DFT results

Crystal  Symmetry  System  Method  Calculated E_gap [eV]  measured
high-temperature tetragonal niobium oxide phosphate  -  initial symmetry P4/n  HSE06  4.89  -
MnNiCl4  Cmmm  -  HSE06  2.80  -
AgCu7O4  P2/m  (010) biaxial strain, ε = +0.75%  PBE  0.55  -
ceria (cerium(IV) oxide)  -  (111) biaxial strain, ε = +0.5%  PBEsol+SOC  1.90  unstrained CeO2 (fluorite, Fm-3m): band gap 3.2 eV (single crystal, UV-visible absorption)